Computed values

Compound; Space group; Method; Formation enthalpy [eV atom⁻¹]; experimental value
orthorhombic CsGaO2; Cmce; DFT-r2SCAN; -2.00; -
tetragonal CsHgF3; P4/mmm; DFT-r2SCAN; -2.16; -
LiNbO3; Cm; DFT-r2SCAN; -2.67; LiNbO3 (rhombohedral, R3c): formation enthalpy -1342 kJ/mol (powder, 298 K, oxide melt solution calorimetry with thermochemical cycle)
WTeO6; R-3; DFT-r2SCAN; -1.60; -